Calculations on Sc2NH2 (P-3m1) with DFT (r2SCAN) yield a V/N of 9.8 A^3/atom.
With optB86b-vdW, we obtain for CsAuHg (P-6m2) a V/N of 34.7 A^3/atom.
With DFT (r2SCAN), we obtain for Mg3IrH4 (C2/m) a V/N of 12.3 A^3/atom.
With DFT (r2SCAN), we obtain for fluorite-type PtGa2 (Fm-3m) a V/N of 17.5 A^3/atom. Measurements on it find a volume of 17.21 Å³/atom (diffraction).
Calculations on Mg(CN)2 (P-43m) with DFT (r2SCAN) yield a V/N of 23.8 A^3/atom.
Calculations on L-antimony(III) oxyfluoride with r2SCAN+D4 yield a V/N of 18.3 A^3/atom. Experiment gives SbOF (Pnma) a volume of 16.62 Å³/atom (diffraction).
Calculations on LiGeBr3 (P1) with r2SCAN+rVV10 yield a V/N of 26.9 A^3/atom.
Calculations on Rb2Cu2SnTe4 (Fmm2) with hybrid DFT (HSE06) yield a V/N of 32.3 A^3/atom.
Calculations on Y2Ni2In (Cmmm) with r2SCAN+rVV10 yield a V/N of 20.1 A^3/atom.
With DFT-PBEsol, we obtain for Na3H(OH)2 (Imm2) a V/N of 11.1 A^3/atom.
Calculations on K3ZnGa8 (I-4m2) with DFT-PBEsol yield a V/N of 23.2 A^3/atom.
With DFT (r2SCAN), we obtain for PbB2O3F2 (P31m) a V/N of 10.5 A^3/atom.
Calculations on LiPSe2 (Cc) with hybrid DFT (HSE06) yield a V/N of 21.8 A^3/atom.
Calculations on CuTeSeCl (P21/c) with r2SCAN+D4 yield a V/N of 25.3 A^3/atom.
With r2SCAN+rVV10, we obtain for SrPdAs (P213) a V/N of 23.8 A^3/atom.
Calculations on KAcS2 (Fd-3m) with r2SCAN+rVV10 yield a V/N of 30.5 A^3/atom.
Calculations on HfNb3GaC3 (R3m) with DFT (r2SCAN) yield a V/N of 13.2 A^3/atom.
Calculations on In3PbBi (I4mm) with DFT (r2SCAN) yield a V/N of 33.9 A^3/atom.
Calculations on Cs3VS4 (Pnma) with r2SCAN+rVV10 yield a V/N of 33.5 A^3/atom. In the lab, it shows a volume of 33.38 Å³/atom (153 K, diffraction).
Calculations on ZrNbS6 (Pm) with DFT (r2SCAN) yield a V/N of 20.7 A^3/atom.
With DFT (r2SCAN), we obtain for Na2PbTeO6 (R-3) a V/N of 12.3 A^3/atom.
Calculations on Y2ONCl (P3m1) with r2SCAN+D4 yield a V/N of 17.5 A^3/atom.
Calculations on LiSi8 (P-6m2) with DFT (r2SCAN) yield a V/N of 18.5 A^3/atom.
With DFT (r2SCAN), we obtain for Lu2IrPt (P4/mmm) a V/N of 19.1 A^3/atom.